DFT results

Bi2GaSbTe6, As replacing Te (AsTe) (site 5 of 6) in a sheet, 1 in every 12 substituted / PBEsol (remark: doubtful) / work function φ 5.05 eV
orthorhombic NiO3Y (001) (Pnma), film 10.3 angstroms in thickness / PBEsol / work function φ 5.29 eV
triclinic As2Cl2Hg3 (P-1), neutral vacancy on the Cl sublattice (VCl), calculated in a cell of 35 atoms / HSE06+D3(BJ) (remark: doubtful) / calculated widest band gap in the vicinity of the Fermi level 0.880 eV
hexagonal Te2W (P-6m2), isolated sheet, 2L / r2SCAN+rVV10 / energy of cleavage 0.29 J/m^2
monoclinic O5VY2 (C2/c), S replacing O (S_O) (site 2 of 5), 1 in every 20 substituted / HSE06 / substitution energy 2.89 eV
Cu8Zn4Al7Ga (Fmm2) / r²SCAN / near-Fermi-level density of states (DOS, window half-width ≈ 0.4 eV) 0.249 states/eV per atom / mixing enthalpy with respect to Pmmn Cu2ZnAl2 and Pmmn Cu2ZnGa2 -2.388 meV/atom
hexagonal Ir3Ru3V2 (P-6m2), neutral vacancy on the Ru sublattice (v_Ru), 24 atoms per supercell, pure elements as reference / HSE06 (remark: doubtful: it includes the strain energy of another functional's geometry) / ΔE_f 2.50 eV
Al3Yb, (311) slab, ~8 Å thick, outermost Al replaced by In / HSE06 / work function φ 3.54 eV
hexagonal P2RuSc6 (10-10) (P-62m), film 6.2 angstroms in thickness / HSE06 / calculated energy gap 0.00 eV
hexagonal Al3MnSc3Si2 (P-62m) / SevenNet-0 (machine-learned potential) (remark: not the ground state) / polycrystalline shear modulus in the Voigt-Reuss-Hill approximation 40.21 GPa / polycrystalline Young's modulus (Hill) 106.8 GPa / elastic stiffness coefficient c11 153.2 GPa / elastic stiffness coefficient c12 89.30 GPa / elastic stiffness coefficient c13 78.11 GPa / elastic stiffness coefficient c33 138.8 GPa
monoclinic BaO3Pd (010) (C2/m), film 5.6 angstroms in thickness / HISS / valence band maximum below the vacuum level 6.46 eV
orthorhombic CoRu5W2 (Amm2), neutral vacancy on the W sublattice (VW) (site 1 of 2), calculated in a cell of 32 atoms / HSEsol / near-Fermi-level density of states (DOS, window half-width ≈ 0.4 eV) 0.578 states/eV per atom
orthorhombic OSn (P212121), F replacing O (FO) (site 2 of 2), 1 in every 16 substituted / SOGGA11 / calculated HOMO-LUMO gap 0.000 eV
rhombohedral C2Cr2N3Ti3 (R-3m), neutral vacancy on the Cr sublattice (VCr), 40 atoms per supercell, pure elements as reference / PET-OMat-S (machine-learned potential) / ΔE_f 2.38 eV
Eu3Cu2Zn2P4 (P-3m1) / PBEsol / lattice parameter a 4.002 angstrom / lattice parameter c 14.74 angstrom [measured: a = 4.15, c = 15.21 Å (diffraction)]
cubic Ni2Si (111) (Fm-3m), film 9.1 angstroms in thickness / HSE06 / work function φ 4.77 eV [measured: Ni2Si (Pnma): work function = 4.79 eV (polycrystal)]